Compound; Space group; System; Method; Remark; Result; experiment
LaYO2; R-3m; (10-10) surface, 11.0 Å film; HSE12s; doubtful; work function φ 2.55 eV; -
CsRbPtC2; P3m1; (11-20) surface, 8.2 Å film; MACE-MPA-0 (machine-learned potential); -; surface energy 0.33 J/m2; -
FePt2Ni8; -; (100)-oriented film, about 12 Å thick (on the ordered crystal's own axes), with Pd for the outermost Pt; r2SCAN; -; net magnetic moment μ 0.87 μB/atom; -
Ag2ZnI4; Pmn2_1; Li replacing Zn (Li_Zn), 1 in 4; SevenNet-0 (machine-learned potential); -; substitution energy -0.74 eV; -
Cr8N; P4_2/mnm; -; PBEsol; -; "elastic constant C33 492.1 GPa; elastic constant C44 112.4 GPa; Voigt-Reuss-Hill Poisson ratio ν_VRH 0.313; longitudinal wave velocity of the polycrystalline aggregate 7.722 km s⁻¹; polycrystalline shear wave velocity 4.026 km s⁻¹; Debye temperature from elastic constants 609.6 K"; -
Nb2Sn3S10; C2/m; -; rVV10; -; CBM effective mass 0.63 m_0; -
CuAlO2; Cmcm; -; r2SCAN; -; cell volume per atom 9.9 Å³ per atom; CuAlO2 (R-3m): volume = 10.04 Å³/atom (diffraction)
NiFe; I4_1/amd; (001) surface, 12.4 Å film; HSE06; doubtful: it includes the strain energy of another functional's geometry; surface energy 1.89 J/m2; -
Co3Ag; P-6m2; (11-20) surface, 7.7 Å film; r2SCAN; -; surface energy 1.52 J/m2; -
ordered Hf0.5Zr1.5Ni2Au; Amm2; -; r2SCAN; -; cell volume per atom 16.1 Å³ per atom; -
ScPtNiSn; F-43m; (110) surface, 4.5 Å film; SOGGA; doubtful: it includes the strain energy of another functional's geometry; surface energy 1.36 J/m2; -
ordered Mg0.25Zn0.75Se0.75Te0.25; R3m; Cu replacing Zn (Cu_Zn) (site 3 of 3), 1 in 12; DD-RSH-CAM; doubtful: a missing or small moment may come from starting with too little spin, or none; "calculated maximum bandgap in the neighbourhood of the Fermi energy 1.405 eV; total magnetic moment per cell 0.000 μ_B; maximum site-projected spin moment 0.000 μ_B"; -
Hf2SnS5Se; P3m1; Br replacing Se (Br_Se), 1 in 4; rev-vdW-DF2; doubtful; "total magnetic moment per cell 0.240 μ_B; maximum site-projected spin moment 0.036 μ_B"; -
Ca4PdIn; C2/c; (001) surface, 5.6 Å film; SOGGA; -; D(E) averaged from about 0.2 eV below to about 0.2 eV above EF 0.736 states/eV per atom; -
TaCoNiSi3; R3m; Mn replacing Co (Mn_Co), 1 in 4; optB88-vdW; -; D(E) averaged from about 0.4 eV below to about 0.4 eV above EF 0.300 states/eV per atom; -
MgSnPAs; I212121; Ge substituting for As, 1 in 8; PBEsol; doubtful; "total magnetic moment per cell 0.110 μ_B; maximum site-projected spin moment 0.034 μ_B"; -
YScAl2N4; R3m; Zr replacing Y (Zr_Y), 1 in 4; optPBE-vdW; doubtful: it includes the strain energy of another functional's geometry; substitution energy -0.59 eV; -
Ba3AlN3; P6_3/m; -; evGW@r2SCAN; -; "calculated maximum bandgap in the neighbourhood of the Fermi energy 0.542 eV; calculated E_LUMO − E_HOMO 0.542 eV"; -
Bi3O4Br; P4/mmm; Ge substituting for Bi (8-fold site), 1 in 12; evGW@r2SCAN; -; calculated E_LUMO − E_HOMO 1.241 eV; -
ordered LaP0.8As0.2; -; (001)-oriented film, about 11 Å thick ({110} on the underlying cubic axes); HSE06; -; calculated band gap 0.00 eV; -
Nb2NiAl3; P6_3/mmc; (10-10) surface, 13.3 Å film; r2SCAN; -; calculated band gap 0.00 eV; -
HfNbTe4; P-3m1; Ta replacing Nb (Ta_Nb), 1 in 4; rev-vdW-DF2; -; D(E) averaged from about 0.4 eV below to about 0.4 eV above EF 0.457 states/eV per atom; -
TaNbW2; Fm-3m; (110) surface, 4.5 Å film; r2SCAN; -; work function φ 4.62 eV; -
Cu4GaTe5; Cm; neutral Te vacancy (site 3 of 5), 30-atom cell, from the pure elements; HSE06; doubtful: it includes the strain energy of another functional's geometry; formation energy E_f 1.44 eV; -
NaCl-type GaN; -; Ca replacing Ga (Ca_Ga), 1 in 16; PBEsol; -; substitution energy -0.54 eV; -
MgCuP; P-62m; (10-10) surface, 16.3 Å film; r2SCAN+rVV10; -; D(E) averaged from about 0.2 eV below to about 0.2 eV above EF 0.078 states/eV per atom; -
B5N4As; Imm2; Al replacing B (Al_B) (next to 3 N), 1 in 25; SOGGA; -; D(E) averaged from about 0.4 eV below to about 0.4 eV above EF 0.034 states/eV per atom; -
HfV2O6; C2/m; (110) surface, 12.9 Å film; HSE06; -; valence band maximum below the vacuum level 6.70 eV; -
ZnO2; Pa-3; Li substituting for Zn, 1 in 16; MACE-MPA-0 (machine-learned potential); -; substitution energy -0.62 eV; -
ZrCoGe; Pnma; (001) surface, 10.7 Å film; HSEsol; doubtful: it includes the strain energy of another functional's geometry; surface energy 2.83 J/m2; -
Hf2TiCrC4; C2/m; (010) surface, 6.3 Å film; HSE06; -; "D(E) averaged from about 0.2 eV below to about 0.2 eV above EF 0.187 states/eV per atom; spin polarization P close to the Fermi level -4.73 %; maximum site-projected spin moment 1.525 μ_B"; -
Ni5SnSe2; I4/mmm; -; TM; doubtful: it includes the strain energy of another functional's geometry; formation energy -0.32 eV per atom; -